Calculated properties

- ordered Sn0.5Si0.5O2 in I4_1md, no. 109: PET-OMAD-S (machine-learned potential) atomic volume 10.0 Å^3/atom
- diamond cubic Si in Fd-3m, at 3 GPa: DFT (LDA) direction-averaged optical dielectric constant 13.25, orientationally averaged refractive index in the long-wavelength limit 3.640, ne − no 0.000; vs experimental value: Si (Fd-3m) at ambient pressure: electronic permittivity = 12 (rounded value), refractive index = 3.4 (rounded)
- HfZrTiN3 in I4mm, no. 107: DFT-PBEsol density of states within about 0.2 eV of the Fermi energy 0.342 states/eV per atom, polarization-averaged intraband plasma energy 7.010 eV, ab-plane unscreened plasma frequency 8.006 eV, intraband plasma frequency ωp (E ∥ c) 4.386 eV, direction-averaged ρλ 7.979 10⁻¹⁶ Ω m², in-plane ρλ product 6.332 10⁻¹⁶ Ω m²
- MoB2 in P6_3/mmc, no. 194: DFT-PBEsol E_form -0.37 eV/atom; vs experimental value: MoB2 (hexagonal, P6/mmm): formation enthalpy = -96.2 kJ/mol, or -0.332 eV/atom (298 K)
- BaMg2Bi2 in P-3m1, no. 164: DFT-PBEsol hole conductivity effective mass (directional harmonic mean) 0.113 m_0
- Li4SeS in P4/mmm: DFT-r2SCAN atomic volume 16.8 Å^3/atom
- rock-salt TiN in Fm-3m, -2.4% uniaxial strain along [110]: DFT-PBEsol wavenumber of the lowest-lying optical phonon at the Brillouin zone centre (negative if imaginary) 525.0 1/cm, electron-phonon coupling strength λ 0.656, mean free path of electrons at 300 K 4.571 nm
- TiAl2 in Cmcm, no. 63: PET-OMAD-S (machine-learned potential) atomic volume 15.8 Å^3/atom; vs experimental value: TiAl2 (Cmmm): volume = 16.09 Å³/atom (diffraction)